Simulation summary

Q: What does DFT-PBEsol give for Si$_{Sb}$ (next to 2 S, 2 Se and 1 Te) in AsSb$_{3}$STe$_{2}$Se$_{3}$ (Cm, monoclinic) (1/9 substitution)?
A: The computed maximum bandgap in the neighbourhood of the Fermi energy is 0.359 eV and the computed gap between the highest occupied and lowest unoccupied levels is 0.000 eV.

Task: estimate the DFT-HSE06 result for ordered Ga$_{0.5}$Al$_{1.5}$O$_{3}$ (R3, rhombohedral).
Answer: computed maximum bandgap in the neighbourhood of the Fermi energy 6.728 eV and computed gap between the highest occupied and lowest unoccupied levels 6.728 eV
Experiment gives Ga0.5Al1.5O3 (alloy, R-3c) a band gap of 7.88 eV (film, XPS energy-loss onset).

Task: estimate the DFT (LDA) result for Sb$_{In}$ (site 2 of 2) in InGa$_{2}$N$_{3}$ (P3m1, trigonal) (1/6 substitution).
Answer: computed maximum bandgap in the neighbourhood of the Fermi energy 0.748 eV and computed gap between the highest occupied and lowest unoccupied levels 0.748 eV

Q: What does DFT-HSE06 give for a two-dimensional crystal of Mo$_{3}$Se$_{2}$S$_{4}$?
A: The computed maximum bandgap in the neighbourhood of the Fermi energy is 2.140 eV and the computed gap between the highest occupied and lowest unoccupied levels is 2.140 eV.

Q: What does DFT-PBEsol give for TiCoSb (R3m) (under -2% of biaxial strain in the (111) plane (on the ordered crystal's own axes))?
A: The computed maximum bandgap in the neighbourhood of the Fermi energy is 1.020 eV and the computed gap between the highest occupied and lowest unoccupied levels is 1.020 eV.

Q: What does TASK give for Ga$_{3}$PAs$_{2}$ (P3m1, trigonal)?
A: The computed maximum bandgap in the neighbourhood of the Fermi energy is 1.916 eV and the computed gap between the highest occupied and lowest unoccupied levels is 1.916 eV.

Q: What does HSEsol give for ordered Cd$_{0.5}$Zn$_{0.5}$Te (P3m1, trigonal)?
A: The computed maximum bandgap in the neighbourhood of the Fermi energy is 1.554 eV and the computed gap between the highest occupied and lowest unoccupied levels is 1.554 eV.

Q: What does HSE06@PBE give for ordered Mg$_{0.75}$Zn$_{0.25}$Te (P$\bar{4}$3m, cubic)?
A: The computed maximum bandgap in the neighbourhood of the Fermi energy is 2.599 eV and the computed gap between the highest occupied and lowest unoccupied levels is 2.599 eV.

Q: What does RPBE give for O$_{N}$ (site 1 of 6) in GaSc$_{2}$Al$_{3}$N$_{6}$ (Amm2, orthorhombic) (1/12 substitution)?
A: The computed maximum bandgap in the neighbourhood of the Fermi energy is 1.944 eV and the computed gap between the highest occupied and lowest unoccupied levels is 0.000 eV.

Task: estimate the HSE06@PBE result for neutral V$_{O}$ (site 1 of 6) in MgCdZn$_{4}$O$_{6}$ (P3m1, trigonal) (36-atom host supercell).
Answer: computed maximum bandgap in the neighbourhood of the Fermi energy 2.167 eV and computed gap between the highest occupied and lowest unoccupied levels 2.167 eV

Q: What does PBE+rVV10L give for neutral V$_{Sc}$ in ordered Sc$_{0.5}$In$_{0.5}$N (R$\bar{3}$m, rhombohedral) (28-atom host supercell) (remark: doubtful: the moment doesn't fit the electron count, so bands are partly filled on this k-mesh)?
A: The computed maximum bandgap in the neighbourhood of the Fermi energy is 2.051 eV and the computed gap between the highest occupied and lowest unoccupied levels is 0.000 eV.

Q: What does HSE06@PBE give for neutral V$_{S}$ (site 5 of 6) in WMo$_{2}$S$_{6}$ (Cm, monoclinic) (27-atom host supercell) (remark: doubtful)?
A: The computed maximum bandgap in the neighbourhood of the Fermi energy is 0.748 eV.